* Cu$_{4}$Sn [I4/m, no. 87]: r²SCAN lowest optical phonon at the zone centre (negative if imaginary) 101.5 cm⁻¹
* Mg2NiO3 [Immm], -0.5% uniaxial strain along [100]: PBE0-1/3 highest zone-centre vibration of the computed cell 596.6 cm⁻¹, largest spin moment on one atom 1.756 μB, energy relative to the unstrained cell 0.235 meV/atom, uniaxial stress, positive in tension -1.656 GPa
* baddeleyite titania: r²SCAN (remark: without LO-TO splitting) highest zone-center phonon frequency 795 cm-1; vs measured: TiO2 (rutile, P42/mnm): highest zone-centre phonon 826 cm⁻¹ (single crystal, B2g mode)
* bismuth(III) telluride [R3m, no. 160]: TASK theoretical band gap 1.00 eV; vs measured: Bi2Te3 (rhombohedral): band gap 0.15 eV (approximate)
* MoCdInF$_{6}$ [P312, no. 149]: vdW-DF-cx volume 17.7 Å³/atom
* In4S2Te3Se [P1], +2% biaxial strain in the (010) plane: r²SCAN theoretical band gap 1.40 eV
* Na$_{2}$LaScSeS$_{3}$ [Pm, no. 6], -1% (010) biaxial strain: r²SCAN50 theoretical smallest direct gap 5.280 eV, energy relative to the unstrained cell 1.482 meV/atom, mean in-plane stress, positive in tension -1.032 GPa
* tungsten(VI) oxytetrachloride [I4, no. 79], -1% (001) biaxial strain: rVV10 lowest optical phonon at the zone centre (negative if imaginary) 89.17 cm⁻¹
* Ba2CuO2F2 [I4/mmm]: GGA-PBEsol density of states within about 0.2 eV of the Fermi level 0.105 states/eV per atom
* YZrZn$_{4}$ [F$\bar{4}$3m, no. 216]: GGA-PBEsol formation energy -0.29 eV/atom
* CaF2 [Fm-3m], started as Immm: GGA-PBEsol volume 13.3 Å³/atom; vs measured: volume 13.50 Å³/atom (100 K, diffraction)
* Ti$_{2}$W$_{2}$C$_{3}$ [C2/m, no. 12]: MACE-MPA-0 (machine-learned potential) (remark: without LO-TO splitting) highest zone-center phonon frequency 681 cm-1